DFT results

We ran PBEsol on the (11-20) C1 Ta1 Ti1 surface [P3m1, No. 156] (6.1 Å slab) and found that its work function φ is 3.44 eV.
We ran AM05 on the Zn_Al defect (4-fold site) in a sheet of Al2 Cu1 S4 (1 in every 8 substituted) and found that its D(E) averaged from about 0.4 eV below to about 0.4 eV above EF is 0.361 states/eV per atom.
We ran PET-OMat-S (machine-learned potential) on the (010) Li1 Na1 S2 surface [C2/m, No. 12] (9.2 Å slab) and found that its γ_surf is 0.37 J m-2.
When the neutral V_As defect (site 2 of 2) in Al4 As3 P1 [Amm2, No. 38] (32-atom supercell) is calculated with HSE06, the calculated largest Eg near the Fermi energy is 1.213 eV and the calculated E_LUMO − E_HOMO is 0.000 eV.
We ran PET-OMat-S (machine-learned potential) on the (001) Hf1 N3 Zr2 surface [Immm, No. 71] (4.8 Å slab) and found that its γ_surf is 2.31 J m-2.
We ran PBEsol on the (10-10) surface of wurtzite ZnO [P63mc] (8.4 Å film) and found that its ionization potential is 5.86 eV. Measurements on the (10-10) surface of ZnO (P63mc) find an ionisation energy of 7.82 eV ((10-10) face).
We ran PBEsol on a (0001) slab of Hf1 Ti3 (~9 Å thick) and found that its work function φ is 4.47 eV.
We ran PBEsol on CsCl-type TiRu and found that its D(E) averaged from about 0.4 eV below to about 0.4 eV above EF is 0.292 states/eV per atom, its orientationally averaged unscreened plasma frequency is 4.985 eV and its product of resistivity and electron mean free path, averaged over directions is 14.45 10⁻¹⁶ Ω m².
When ScAlSi2O7 [C2] is calculated with PBE (remark: doubtful), the harmonic mean of the directional hole effective masses is 2.750 m0.
We ran PBEsol on In substituting for Zn in Mg3ZnS4 [P-6m2] (1 in 4) and found that its lattice parameter along the a axis is 4.258 angstrom, its length of lattice vector c is 10.65 angstrom, its avg. dopant–NN distance (5 neighbors) is 2.663 angstrom and its relative change in volume per atom is 2.462 %.
We ran PBE on the (010) Ge1 Mo1 Si5 W2 surface [Cm, No. 8] (4.6 Å slab) and found that its D(E) averaged from about 0.2 eV below to about 0.2 eV above EF is 0.515 states/eV per atom.
When B substituting for Si in GeSiO4 [Cmmm] (1 in 4) is calculated with LDA (remark: doubtful: it includes the strain energy of another functional's geometry), the substitution energy is 5.24 eV.
We ran WC on the Cl_O defect in Ba2 Cu1 O2 Se1 [P4/mmm, No. 123] (1 in every 8 substituted) (remark: doubtful) and found that its D(E) averaged from about 0.4 eV below to about 0.4 eV above EF is 0.176 states/eV per atom.
When a two-dimensional structure of orthorhombic GeS (layer number N = 1) is calculated with rVV10, the average distance from each atom to its closest neighbor is 2.445 angstrom, the thickness between the outermost atoms is 2.583 angstrom, the lattice parameter along the a axis is 3.735 angstrom and the lattice constant b is 4.389 angstrom.
We ran PW91 on the (100) surface of Sr2HfRuO6 [I4/m] (11.2 Å film) (remark: doubtful: it includes the strain energy of another functional's geometry) and found that its γ_surf is 1.30 J m-2.
When the neutral Cs_i defect in Cl6 Cs2 Ge1 Hg1 [Amm2, No. 38] (30-atom supercell) is calculated with r2SCAN, the D(E) averaged from about 0.4 eV below to about 0.4 eV above EF is 0.052 states/eV per atom.